Calculated properties

rock-salt PbTe (Fm-3m) by AM05 → volume per atom 34 Å³/atom [experimental value: volume 33.60 Å³/atom (diffraction)]
CrMo5W2N8 (Pm, No. 6), under uniaxial strain of -3% in the [010] direction by SevenNet-0 (machine-learned potential) → volume per atom 10 Å³/atom
Ti2SiGe (Pmmm, No. 47) by PET-MAD-S 1.6 (machine-learned potential) → volume per atom 15 Å³/atom
AlVO3 (R-3, No. 148), (0001) biaxial strain, ε = -3% by GGA-PBEsol → volume per atom 9 Å³/atom
BiNi2SmEr4 (I4/mcm, No. 140) by GGA-PBE → volume per atom 25 Å³/atom
rock-salt VN (Fm-3m) by r²SCAN → volume per atom 9 Å³/atom [experimental value: volume 8.79 Å³/atom (diffraction)]
tantalum diarsenide (I4/mmm, No. 139) by rev-vdW-DF2 → volume per atom 17 Å³/atom
Sn3HfO8 (Fmm2, No. 42), pressure: 3 GPa by GGA-PBEsol → volume per atom 28 Å³/atom
tantalum phosphide (P-6m2, No. 187) by LDA → volume per atom 15 Å³/atom
Re3B (Cmcm, No. 63), pressure: 6 GPa by GGA-PBE → volume per atom 12 Å³/atom [experimental value: Re3B (Cmcm) at ambient pressure: volume 12.21 Å³/atom (diffraction)]
NbHfO4 (R-3m, No. 166), (0001) biaxial strain, ε = -1% by GGA-PBEsol → volume per atom 10 Å³/atom
yttrium tantalate (Pmn21, No. 31) by r²SCAN → volume per atom 22 Å³/atom [experimental value: YTaO4 (P2/c): volume 12.21 Å³/atom (diffraction)]